Calculated properties

PdPt₃S₄ (Fmmm) by r2SCAN → V/N 18.7 Å^3/atom
tetragonal zirconium(IV) oxide by PBE → V/N 11.6 Å^3/atom [observed: volume = 11.16 Å³/atom (diffraction)]
Ti₃Sn₂Sb₂ (C2/m) by PBEsol → V/N 21.9 Å^3/atom
TiAg₃ (Imm2) by PET-MAD-S 1.6 (machine-learned potential) → V/N 17.0 Å^3/atom
SrCaZrTiO₆ (I4̄) by rigid-ion Morse (force field) → V/N 12.7 Å^3/atom
wurtzite magnesium telluride by PBEsol → V/N 33.4 Å^3/atom [observed: volume = 33.00 Å³/atom (diffraction)]
Ga2AlP2As (Cm) by PET-MAD-S 1.6 (machine-learned potential) → V/N 21.1 Å^3/atom
Hg₂SSe (Pmn2₁) by MACE-MPA-0 (machine-learned potential) → V/N 29.0 Å^3/atom
ZrGeSi4N8 (Pm) by PBEsol → V/N 11.8 Å^3/atom
Al₃In₃SbAs₄P (Cm) by RPBE → V/N 28.0 Å^3/atom
Mo₂S₃Se (P2₁/m) by r2SCAN+D3(BJ) → V/N 18.6 Å^3/atom
Ti₂Ta₂NbVC₆ (Amm2) by PBEsol → V/N 10.3 Å^3/atom
SnSi₃ (P3m1) by MACE-MPA-0 (machine-learned potential) → V/N 24.0 Å^3/atom
K2HN (R3m) by SevenNet-0 (machine-learned potential) → V/N 20.6 Å^3/atom
HfSnO₄ (P4̄2₁m) by SevenNet-l3i5 (machine-learned potential) → V/N 12.7 Å^3/atom
BaSrZr₂O₆ (Pmn2₁) by rigid-ion Morse (force field) → V/N 14.5 Å^3/atom
Ru₂IrNiSi₈ (P2/m) by r2SCAN → V/N 14.5 Å^3/atom
C54 titanium digermanide by r2SCAN+D3(BJ)-ATM → V/N 15.6 Å^3/atom [observed: volume = 15.97 Å³/atom (diffraction)]
Al₄SbAs₃ (P4̄3m) by PET-OMat-S (machine-learned potential) → V/N 25.1 Å^3/atom
Hg₂STe (R3m) by LDA → V/N 29.2 Å^3/atom
trigonal lithium metaniobate by SevenNet-0 (machine-learned potential) → V/N 11.1 Å^3/atom [observed: volume = 10.62 Å³/atom (293 K, diffraction)]
Hf₆CoBi₂ (P6̄2m) by MACE-MPA-0 (machine-learned potential) → V/N 21.3 Å^3/atom
LaB12 (Fm-3m) by PBE → V/N 8.5 Å^3/atom
GeBiInTe4 (R3m) by rev-vdW-DF2 → V/N 31.4 Å^3/atom